Ge2Ga2S5 in P-3m1 (-3.6% biaxial strain in the (0001) plane) was studied in LDA, where its density of states within about 0.2 eV of the Fermi energy equals 0.178 states/eV per atom, its energy relative to the unstrained structure equals 24.48 meV/atom and its half-trace of the in-plane stress tensor (compression negative) equals -5.861 GPa. CdCoO2 in P4/mmm was studied in LDA, where its density of states within about 0.2 eV of the Fermi energy equals 1.204 states/eV per atom, its average Fermi velocity equals 1.006 10⁵ m/s, its spin polarization near the Fermi level equals -96.26 % and its largest single-site spin moment (m_max) equals 2.505 μB. MnAu2Sn in Fm-3m (+0.75% [111] uniaxial strain) was studied in PBEsol, where its density of states within about 0.2 eV of the Fermi energy equals 0.314 states/eV per atom, its average Fermi velocity equals 7.848 10⁵ m/s, its spin polarization near the Fermi level equals -36.72 %, its largest single-site spin moment (m_max) equals 3.901 μB, its E_MAE (easy axis > 0) equals 0.021 meV/atom and its MAE per unit volume (positive for easy-axis anisotropy) equals 0.183 MJ/m³. TiMn in P4/nmm was studied in r2SCAN, where its density of states within about 0.2 eV of the Fermi energy equals 1.123 states/eV per atom and its average Fermi velocity equals 2.412 10⁵ m/s. MoRu2RhAl2 in P4mm was studied in SG4, where its density of states within about 0.2 eV of the Fermi energy equals 0.566 states/eV per atom. MgHfNbAg in P4mm was studied in revTPSS, where its density of states within about 0.2 eV of the Fermi energy equals 0.714 states/eV per atom and its average Fermi velocity equals 3.651 10⁵ m/s. Within HISS, L12 Fe3Ga in Pm-3m (+1.5% uniaxial strain along [111]) (remark: doubtful: the cells may be in different spin or electronic states, so their differences needn't come from the stated change) is found to have a density of states within about 0.2 eV of the Fermi energy of 0.366 states/eV per atom, a spin polarization near the Fermi level of -35.00 % and a largest single-site spin moment (m_max) of 2.934 μB. When unstrained Fe3Ga (Fm-3m) is measured, the ordered moment is 2.5 μB (for Fe). Within r2SCAN, Sn2TiSe6 in P-31m is found to have a density of states within about 0.2 eV of the Fermi energy of 0.167 states/eV per atom. Within WC, LaY2B6 in R-3m (+2% biaxial strain in the (0001) plane) is found to have a density of states within about 0.2 eV of the Fermi energy of 0.418 states/eV per atom. GeSe in P63/mmc ((10-10) in-plane biaxial strain of -1.2%) was studied in LDA, where its density of states within about 0.2 eV of the Fermi energy equals 0.247 states/eV per atom, its average Fermi velocity equals 5.180 10⁵ m/s, its energy relative to the unstrained structure equals 2.189 meV/atom and its half-trace of the in-plane stress tensor (compression negative) equals -1.419 GPa. TiMo3 in Immm was studied in mBEEF, where its density of states within about 0.2 eV of the Fermi energy equals 0.636 states/eV per atom and its average Fermi velocity equals 5.189 10⁵ m/s. Within rev-vdW-DF2, MnS2 in R-3m is found to have a density of states within about 0.2 eV of the Fermi energy of 0.492 states/eV per atom, a spin polarization near the Fermi level of -16.78 % and a largest single-site spin moment (m_max) of 2.737 μB. In the lab, MnS2 (pyrite, Pa-3) shows an ordered moment of 5 μB (for Mn).